{"compound": "Zn2Ni3GaO8", "space_group": "R3m", "method": "r²SCAN", "maximum on-site magnetic moment [μ_B]": 0.86, "saturation magnetisation μ_0M_s [T]": 0.25, "abs(P(E_F)) [%]": 100, "lowest energy among non-FM spin configurations, referenced to FM [meV per magnetic atom]": 7}
{"compound": "RuTcI4Cl2", "space_group": "C2/m", "method": "r²SCAN+rVV10", "maximum on-site magnetic moment [μ_B]": 1.82, "saturation magnetisation μ_0M_s [T]": 0.00, "lowest energy among non-FM spin configurations, referenced to FM [meV per magnetic atom]": -31}
{"compound": "Cs2TlCrF6", "space_group": "Fm-3m", "method": "GGA-PBE", "maximum on-site magnetic moment [μ_B]": 2.39, "saturation magnetisation μ_0M_s [T]": 0.00, "lowest energy among non-FM spin configurations, referenced to FM [meV per magnetic atom]": 0.0}
{"compound": "Ba2CrMoO6", "space_group": "Fm-3m", "method": "r²SCAN", "maximum on-site magnetic moment [μ_B]": 2.26, "saturation magnetisation μ_0M_s [T]": 0.18, "abs(P(E_F)) [%]": 100, "lowest energy among non-FM spin configurations, referenced to FM [meV per magnetic atom]": 128}
{"compound": "MnSn(BO3)2", "space_group": "R-3", "method": "PBE+U", "maximum on-site magnetic moment [μ_B]": 4.34, "saturation magnetisation μ_0M_s [T]": 0.00, "lowest energy among non-FM spin configurations, referenced to FM [meV per magnetic atom]": -1, "measured": "saturation moment per atom = 0.502 μB (powder, in a saturating field, 1.8 K, saturation magnetization in fields up to 14 T)"}
{"compound": "TiCoSi", "space_group": "Pnma", "method": "r²SCAN", "maximum on-site magnetic moment [μ_B]": 0.67, "saturation magnetisation μ_0M_s [T]": 0.25, "abs(P(E_F)) [%]": 16, "lowest energy among non-FM spin configurations, referenced to FM [meV per magnetic atom]": 15}
{"compound": "Mn2Ir4ZnGa", "space_group": "P4/mmm", "method": "r²SCAN", "maximum on-site magnetic moment [μ_B]": 3.69, "saturation magnetisation μ_0M_s [T]": 0.00, "abs(P(E_F)) [%]": 0.0, "lowest energy among non-FM spin configurations, referenced to FM [meV per magnetic atom]": -95}
{"compound": "Cs3CrF5", "space_group": "P4/mmm", "method": "r²SCAN+U", "maximum on-site magnetic moment [μ_B]": 2.86, "saturation magnetisation μ_0M_s [T]": 0.00, "lowest energy among non-FM spin configurations, referenced to FM [meV per magnetic atom]": -8}
{"compound": "Tl3VBr5", "space_group": "P63/mcm", "method": "r²SCAN+U", "maximum on-site magnetic moment [μ_B]": 2.62, "saturation magnetisation μ_0M_s [T]": 0.00, "lowest energy among non-FM spin configurations, referenced to FM [meV per magnetic atom]": -15}
{"compound": "Cs4VSiP4", "space_group": "P4_2/m", "method": "r²SCAN", "remark": "the magnetic order is undecided", "maximum on-site magnetic moment [μ_B]": 1.15, "saturation magnetisation μ_0M_s [T]": 0.03, "lowest energy among non-FM spin configurations, referenced to FM [meV per magnetic atom]": 0.0}
{"compound": "HfFe4Ge2", "space_group": "Pnnm", "method": "r²SCAN", "maximum on-site magnetic moment [μ_B]": 2.66, "abs(P(E_F)) [%]": 3}
{"compound": "BaFeO2F", "space_group": "C222_1", "method": "GGA-PBE", "maximum on-site magnetic moment [μ_B]": 3.17, "saturation magnetisation μ_0M_s [T]": 0.00, "lowest energy among non-FM spin configurations, referenced to FM [meV per magnetic atom]": -612, "measured": "BaFeO2F (6H hexagonal perovskite, P63/mmc): ordered moment = 3.32 μB (for Fe, 300 K, neutron powder diffraction)"}